DFT results

Within MACE-MPA-0 (machine-learned potential), Ba2ZrRuO6 (P4/mmm) is found to have a G_VRH of 73.72 GPa, a Young's modulus (Voigt–Reuss–Hill average) of 191.1 GPa, a C11 of 254.4 GPa, a C12 of 113.8 GPa, a C13 of 104.1 GPa and a C33 of 253.7 GPa.

A neutral Na vacancy in NaBiF6 (Fm-3m) (32-atom cell) was studied in r²SCAN, where its mean radial shift ⟨Δr⟩ of the defect's first neighbours (negative if inward) equals 0.007 angstrom and its maximum atomic displacement in the host lattice equals 0.009 angstrom.

The (111) surface of L12 MnPt3 (Pm-3m) (6.7 Å film) was studied in PBEsol, where its mean NN distance equals 2.711 angstrom, its slab thickness between the outermost nuclei equals 4.564 angstrom and its shortest interatomic distance d_min equals 2.692 angstrom.

Within AM05, the point defect Te_Br in rock-salt LiBr (1 in 16) is found to have a calculated largest gap near EF of 3.747 eV and a calculated ε(lowest unoccupied) − ε(highest occupied) of 0.000 eV. Experimentally, undoped LiBr (NaCl structure, Fm-3m) has a band gap of 7.95 eV.

Within PBEsol, the (100) surface of LiBiSeTe (Pmn21) (6.7 Å film) is found to have a surface energy σ of 0.39 J/m^2.

Within LDA, the point defect P_Si (site 3 of 5) in SnSi5 (#164) (10% P) is found to have a N(E) within ~0.4 eV of EF of 0.158 states/eV per atom.

Within MACE-MPA-0+D3(BJ) (machine-learned potential), an ultrathin sheet of t-BaSnF4 (1 layer) is found to have an energy of cleavage of 0.31 J/m^2.

A (010) slab of Ga3PAsSb (#8) (8.2 Å film) was studied in PBE0@PBE, where its calculated smallest valence-to-conduction band gap at the same k-point equals 2.445 eV.

Within SevenNet-l3i5 (machine-learned potential), AlF3 (Pm-3m) is found to have a volume per atom of 12.0 Å^3/atom. As measured, AlF3 (R-3c) has a volume of 10.90 Å³/atom (diffraction).

The point defect N_i^0 in ordered Sn0.5Ge1.5SiN4 (#6) (28-atom cell) was studied in r²SCAN+D3(BJ)-ATM, where its calculated largest gap near EF equals 1.391 eV and its calculated ε(lowest unoccupied) − ε(highest occupied) equals 1.391 eV.

vaesite (NiS2) was studied in r²SCAN, where its N(E) within ~0.4 eV of EF equals 0.717 states/eV per atom.

Hf substituting for Pa in PaCl5 (C2/c) (25% Hf) was studied in vdW-DF-cx, where its calculated largest gap near EF equals 1.992 eV and its calculated ε(lowest unoccupied) − ε(highest occupied) equals 0.094 eV.

Within LDA, Ge substituting for In in a sheet of InSe (1 in 24) (remark: doubtful) is found to have a total spin moment ms of the cell of 0.500 μ_B and a highest spin moment of any atom of 0.066 μ_B.

A (10-10) slab of hexagonal ZnS (13.1 Å film) was studied in PBE+D3(BJ), where its CBM depth below vacuum equals 3.64 eV. As measured, ZnS (zincblende, F-43m) has an electron affinity of 3.9 eV.

The point defect V_O^0 (next to 1 Mo) in ordered W0.5Mo0.5O3 (#99) (32-atom cell) was studied in PBEsol, where its mean radial shift ⟨Δr⟩ of the defect's first neighbours (negative if inward) equals 0.441 angstrom and its maximum atomic displacement in the host lattice equals 0.441 angstrom.

Fe2O3 (#167) was studied in r²SCAN, where its N(E) within ~0.2 eV of EF equals 0.914 states/eV per atom, its spin polarization around the Fermi energy equals -33.52 % and its highest spin moment of any atom equals 3.037 μ_B. As measured, Fe2O3 (α, corundum, R-3c) has an ordered moment of 5 μB (for Fe, approximate, neutron diffraction).

The point defect V_P^0 in wurtzite InP (#186) (36-atom cell, In-rich) was studied in BLYP (remark: doubtful: it includes the strain energy of another functional's geometry), where its energy of formation equals 1.39 eV.

sulvanite-type Cu3TaS4 (P-43m) was studied in HSE06, where its calculated largest gap near EF equals 2.985 eV and its calculated ε(lowest unoccupied) − ε(highest occupied) equals 2.985 eV. Measurements on it find a band gap of 2.83 eV (powder, optical spectroscopy).

A (110) slab of TaRu2Al (#123) (8.7 Å film) was studied in PBEsol, where its N(E) within ~0.2 eV of EF equals 0.589 states/eV per atom.

Within PBEsol+D3, the point defect V_Te^0 in ordered AlTe0.5Se0.5 (#160) (28-atom cell, from the pure elements) (remark: doubtful: it includes the strain energy of another functional's geometry) is found to have an energy of formation of 1.86 eV.

A sheet of Sn2GeSe6 (C2/m) (1 layer) was studied in HSE06@PBE, where its calculated smallest valence-to-conduction band gap at the same k-point equals 0.999 eV.

A sheet of alpha-SnSe (Pnma) (4 layers) was studied in LDA, where its E_vac − E_VBM equals 4.54 eV. In experiments on SnSe (orthorhombic (GeS-type, Pnma)), the ionisation energy is 4.92 eV ((100) face, XPS secondary cut-off).

Within r²SCAN, Bi4O4TeSe (#65) is found to have a ΔHf of -0.99 eV/atom.

A (110) slab of ZnSe (10.0 Å film) was studied in PBE, where its CBM depth below vacuum equals 3.74 eV. In the lab, it shows an electron affinity of 4.12 eV ((110) face, photoemission ionisation energy minus band gap).